Calculated properties

According to HSE06 hybrid DFT, AgGaSe2 (P-4m2) has a cell volume per atom of 25.1 Å³/atom. In the lab, AgGaSe2 (I-42d) shows a volume of 24.26 Å³/atom (diffraction). According to r2SCAN meta-GGA, Cu2LaSb2Sr (P-3m1) has a cell volume per atom of 25.5 Å³/atom. At the r2SCAN meta-GGA level, Ni3Sn (P63/mmc) (-0.8% biaxial strain in the (10-10) plane) shows a cell volume per atom of 12.4 Å³/atom. In the lab, unstrained Ni3Sn (P63/mmc) shows a volume of 12.89 Å³/atom (diffraction). At the r2SCAN meta-GGA level, CrIr3Mn3V (P-6m2) (uniaxial strain ∥ [11-20]: -1%) shows a cell volume per atom of 12.4 Å³/atom. At the PET-OMat-S+D3(BJ) (machine-learned potential) level, Ba2ClN (R-3m) shows a cell volume per atom of 27.7 Å³/atom. According to r2SCAN+rVV10, KTaF6 (R-3) has a cell volume per atom of 23.1 Å³/atom. According to r2SCAN meta-GGA, Zr4SiC2S (P-6m2) has a cell volume per atom of 15.9 Å³/atom. At the r2SCAN meta-GGA level, GeO2 (C2) shows a cell volume per atom of 16.2 Å³/atom. Measurements on GeO2 (P42/mnm) find a volume of 9.26 Å³/atom (diffraction). According to BEEF-vdW, BiSSbSeTe (Cm) has a cell volume per atom of 31.5 Å³/atom. At the DFT (PBEsol) level, Al2Au2MgSr (P-3m1) shows a cell volume per atom of 21.3 Å³/atom. According to r2SCAN meta-GGA, BaAg2SiTe2SSe (Cm) has a cell volume per atom of 28.5 Å³/atom. According to MACE-MPA-0 (machine-learned potential), MgS2Se2Zn3 (R3m) (uniaxial strain ∥ [0001]: -0.5%) has a cell volume per atom of 22.7 Å³/atom. According to DFT-LDA, Hg4SSe4Zn (Imm2) has a cell volume per atom of 26.3 Å³/atom. At the r2SCAN+rVV10 level, AuCa2Co3 (R-3m) shows a cell volume per atom of 16.9 Å³/atom. At the r2SCAN meta-GGA level, Al2Bi3In2P (R3m) shows a cell volume per atom of 32.0 Å³/atom. At the MACE-MPA-0 (machine-learned potential) level, AgAuGe2La (I-4m2) shows a cell volume per atom of 21.3 Å³/atom. According to TM, AgAlMo2Ru4 (R-3m) (uniaxial strain ∥ [0001]: -2.4%) has a cell volume per atom of 14.3 Å³/atom. According to BEEF-vdW, PtSSe3Ti (Pm) (+1.5% (100) biaxial strain) has a cell volume per atom of 23.5 Å³/atom. At the r2SCAN meta-GGA level, InN3Sc2 (I4/mmm) (at p = 5 GPa) shows a cell volume per atom of 11.6 Å³/atom. At the DFT-LDA level, H (P63/mmc) shows a cell volume per atom of 6.9 Å³/atom. At the r2SCAN meta-GGA level, F5K2Sc (P4/mmm) shows a cell volume per atom of 18.6 Å³/atom. According to SevenNet-l3i5 (machine-learned potential), LaHf2Zn (P4/mmm) has a cell volume per atom of 23.5 Å³/atom. At the DFT (PBEsol) level, Nb2RhV (P4/mmm) shows a cell volume per atom of 15.4 Å³/atom. At the PET-OMAD-S (machine-learned potential) level, LaRhSi3 (I4mm) shows a cell volume per atom of 17.5 Å³/atom. According to DFT (PBEsol), C4Ge5Si (Cm) has a cell volume per atom of 13.4 Å³/atom. At the DFT (PBEsol) level, Cu5F8In (I-4) (remark: doubtful) shows a cell volume per atom of 12.7 Å³/atom. At the DFT (PBEsol) level, BaMgZn2Ge2 (C2/m) shows a cell volume per atom of 21.3 Å³/atom. According to r2SCAN meta-GGA, LaNO2Zr (I212121) has a cell volume per atom of 14.2 Å³/atom. At the r2SCAN+SOC level, TaNi (P4/nmm) (+1.5% biaxial strain in the (001) plane) shows a cell volume per atom of 14.5 Å³/atom. At the OFR2 level, AlGa2N2P (P3m1) shows a cell volume per atom of 13.8 Å³/atom. According to TM, N2OZr2 (I4/mmm) has a cell volume per atom of 17.8 Å³/atom. At the r2SCAN meta-GGA level, As3PRh4Zr4 (P-43m) shows a cell volume per atom of 18.4 Å³/atom.